Formula	Symmetry	System	Method	Remark	Result	measured
tetragonal InPt2Zr	P42/mmc	-	SevenNet-0 (machine-learned potential)	doubtful: it relaxed to a cell whose proportions differ from the given one's by over 8%	cell volume per atom 18.6 Å³ per atom	-
rhombohedral CS14	R-3m	at p = 6 GPa	rVV10	-	effective mass of electrons 0.53 m₀	-
cubic RhMnTe	F-43m	-	SOGGA	-	density of states within about 0.2 eV of the Fermi energy 0.408 states/eV per atom; mean carrier speed at the Fermi energy 5.026 10⁵ m/s; near-E_F spin polarization 95.27 %; Voigt–Reuss–Hill shear modulus 29.22 GPa; isotropic Young's modulus in the Voigt–Reuss–Hill (VRH) scheme 81.74 GPa; second-order elastic constant C11 163.8 GPa	-
orthorhombic Al4Pt2NiRh	Imm2	uniaxial strain ε = -0.8% along [010]	MACE-MPA-0 (machine-learned potential)	doubtful: it relaxed to a cell whose proportions differ from the given one's by over 8%	cell volume per atom 13.8 Å³ per atom	-
Sn4PbSe5	I4/m	-1.2% uniaxial strain along [100]	PET-MAD-S 1.6 (machine-learned potential)	-	ΔE vs. the undeformed cell 1.032 meV atom⁻¹; σ (uniaxial, tension positive) -0.956 GPa	-
rhombohedral ordered Ge1.5Si1.5N4	R3	uniaxial strain ε = -3% along [0001]	GLLB-SC	-	calculated bandgap energy 4.87 eV	-
cubic Sn4Pt5Ag3Zr4	P-43m	-	HSE06	-	calculated bandgap energy 0.00 eV	-
AlMn2B2 MAB phase	-	up-up-down spin configuration	PBEsol	-	cell volume per atom 8.8 Å³ per atom	AlMn2B2 (Cmmm): volume = 9.35 Å³/atom (diffraction)
monoclinic BaTeBr6	C2/m	-	PET-MAD-S 1.6 (machine-learned potential)	-	formation energy from the elements -1.30 eV/atom	-
C6H17SbN2O5	P-1	-	PBEsol+D3(BJ)	-	calculated bandgap energy 2.60 eV	-
tetragonal SnInP	I4mm	-	PBEsol	-	bulk modulus 47 GPa	-
Sn4TeS7	P3m1	+3% biaxial strain in the (0001) plane	rVV10	doubtful: the gap is so narrow that the bands may be inverted	effective mass of electrons 0.08 m₀	-
VRu7	P-6m2	-	r2SCAN	-	cell volume per atom 13.4 Å³ per atom	-
orthorhombic Al2P4N3As3	Amm2	lattice fixed to that of Al2B4N3As3	r²SCAN+D3(BJ)	-	average nearest-neighbour interatomic distance 1.829 Å	-
tetragonal Al4Au3Ba2As	P-4m2	-	vdW-DF-cx	-	cell volume per atom 22.3 Å³ per atom	-
tetragonal TiCaO3	-	uniaxial strain ε = +0.8% along [100]	PET-OMAD-S (machine-learned potential)	-	ΔE vs. the undeformed cell 0.522 meV atom⁻¹; σ (uniaxial, tension positive) 1.870 GPa	-